First-principles data

| Crystal | Space group | Case | Method | Remark | Result | measured |
|---|---|---|---|---|---|---|
| LaYRu4 | F-43m | neutral Ru vacancy, 24-atom cell, from the pure elements | PET-OMAD-S (machine-learned potential) | - | energy of formation 0.93 eV | - |
| Fe-Ni compound Fe3Ni2 | No. 53 | - | PBEsol | - | volume 11.0 Å³/atom | - |
| Au-Ag compound Au5Ag4 | No. 139 | Hg-for-Au substitution (next to 4 Ag and 8 Au), 1 out of 15 | optB88-vdW | doubtful: it includes the strain energy of another functional's geometry | substitution energy 0.38 eV | - |
| SrPt2Zn3 | P6/mmm | Zr substituting for Sr, 1 in 6 | PBEsol | - | substitution energy 0.46 eV | - |
| Ti-Ta-Mn compound Ti2TaMn3 | No. 123 | (110)-oriented surface, 6.3-Å-thick slab | PBEsol | - | surface energy γ 2.89 J/m2 | - |
| Mg-Ti-Ir compound Mg5TiIr6 | No. 71 | (001)-oriented surface, 19.5-Å-thick slab | PBEsol | - | work function 4.17 eV | - |
| TaN | P-62m | Ca substituting for Ta (3-fold site), 1 in 18 | HSE06 | - | average DOS within approximately ±0.4 eV of the Fermi level 0.130 states/eV per atom | - |
| zinc oxide ZnO | No. 160 | (11-20)-oriented surface, 6.4-Å-thick slab | HSE06 | - | CBM depth below vacuum 3.88 eV | ZnO (P63mc): electron affinity = 4.38 eV ((11-20) face) |